DFT results

Ba2SrTi2O7 (space group P4/nmm)
functional: r²SCAN
formation energy: -3.35 eV/atom

AgOsO$_{3}$ (space group R-3c)
functional: r²SCAN
formation energy: -0.75 eV/atom

TlV$_{4}$Se$_{4}$S$_{4}$ (space group Cm)
functional: r²SCAN
formation energy: -0.94 eV/atom

Cu$_{2}$HgSiSe$_{3}$S (space group Cm)
functional: r²SCAN
formation energy: -0.39 eV/atom

Rb$_{2}$GeCl$_{4}$ (space group P2$_{1}$2$_{1}$2)
functional: r2SCAN+rVV10
formation energy: -1.73 eV/atom

Ba$_{2}$MnPd$_{2}$ (space group P-3m1)
functional: r²SCAN
formation energy: -0.45 eV/atom

GeWO$_{4}$ (space group P2$_{1}$3)
functional: HSE06
formation energy: -1.76 eV/atom

ScOI (space group Pmmn)
functional: rev-vdW-DF2
formation energy: -2.65 eV/atom

Rb$_{2}$CoTe$_{3}$O$_{12}$ (space group Pmna)
functional: r2SCAN+U
formation energy: -1.33 eV/atom

ThTaMoO$_{6}$ (space group P2$_{1}$/c)
functional: r2SCAN+rVV10
formation energy: -3.13 eV/atom

Co3IrB4 (space group Pm)
functional: r²SCAN
formation energy: -0.22 eV/atom

Cu$_{2}$SiSe$_{3}$ (space group P3$_{1}$)
functional: HSE06
formation energy: -0.42 eV/atom

NaScTi$_{2}$Se$_{2}$S$_{4}$ (space group C2/m)
functional: r2SCAN+rVV10
formation energy: -1.62 eV/atom

CaPd3Ti4O12 (space group Im-3)
functional: HSE06
formation energy: -2.34 eV/atom

Ag3(SO4)4 (space group P-1)
functional: r²SCAN
formation energy: -0.96 eV/atom

CsAcTa2O7 (space group P4/mmm)
functional: r²SCAN
formation energy: -3.23 eV/atom

Sr$_{3}$CuZn$_{2}$Si$_{3}$ (space group Cmcm)
functional: r²SCAN
formation energy: -0.48 eV/atom

Rb$_{3}$GdSc$_{2}$O$_{6}$ (space group P6$_{3}$22)
functional: r²SCAN
formation energy: -2.89 eV/atom

HfN (space group P6$_{3}$/mmc)
functional: r2SCAN+rVV10
formation energy: -2.01 eV/atom
experimental value: HfN (Fm-3m): formation enthalpy -373.6 kJ/mol, or -1.936 eV/atom (298 K, Kubaschewski thermochemical tables)

TcSi$_{2}$ (space group I4/mmm)
functional: r²SCAN
formation energy: -0.35 eV/atom

RbHfAsS (space group R3m)
functional: r2SCANh
formation energy: -1.34 eV/atom

La$_{4}$Bi$_{2}$O (space group I4/mmm)
functional: r2SCAN+rVV10
formation energy: -1.59 eV/atom

HfSiAs (space group Pnma)
functional: r²SCAN
formation energy: -0.71 eV/atom

ScNbO4 (space group C2/m)
functional: r²SCAN
formation energy: -3.34 eV/atom

Cr$_{8}$PaTiSn$_{7}$As$_{7}$O$_{48}$ (space group C2)
functional: r2SCAN+U
formation energy: -2.02 eV/atom

Ba$_{6}$Pb$_{7}$HgSe$_{14}$ (space group R-3)
functional: r2SCAN+rVV10
formation energy: -1.33 eV/atom

Ba$_{6}$Al$_{2}$Se$_{9}$ (space group I4/m)
functional: r2SCAN+rVV10
formation energy: -2.03 eV/atom

Mg2HgSe3 (space group Cc)
functional: r2SCAN+rVV10
formation energy: -1.03 eV/atom

TiSi$_{2}$O$_{6}$ (space group Pbca)
functional: r²SCAN
formation energy: -3.10 eV/atom

Pa$_{4}$N$_{5}$Te$_{3}$ (space group P4/nmm)
functional: r²SCAN
formation energy: -1.77 eV/atom

HgZn$_{36}$Mn$_{2}$PtTe$_{40}$ (space group Pm)
functional: r2SCAN+rVV10
formation energy: -0.50 eV/atom

Ti$_{2}$CoAl$_{3}$ (space group P6$_{3}$/mmc)
functional: r²SCAN
formation energy: -0.46 eV/atom